Simulation summary

We ran PBEsol on Cs2ScAgH6 in No. 225 and found that its enthalpy of formation is -0.13 eV/atom.
When SrPtPb in No. 198 (+3% biaxial strain in the (001) plane) is calculated with PBEsol, the N(E) within ~0.4 eV of EF is 0.516 states/eV per atom, the ΔE vs. the undeformed cell is 10.37 meV/atom and the average in-plane stress (σxx + σyy)/2 (tensile > 0) is 1.847 GPa.
When SnSe in No. 44 is calculated with rev-vdW-DF2, the calculated band gap is 0.00 eV. Experiment gives SnSe (orthorhombic layered (GeS type), Pnma) a band gap of 0.8 eV (single crystal, 300 K, optical reflectance).
When Ti2TaIr in No. 40 is calculated with PET-MAD-S 1.6 (machine-learned potential), the minimum optical phonon frequency ω_min at the Γ point (imaginary modes negative) is 102.6 cm⁻¹.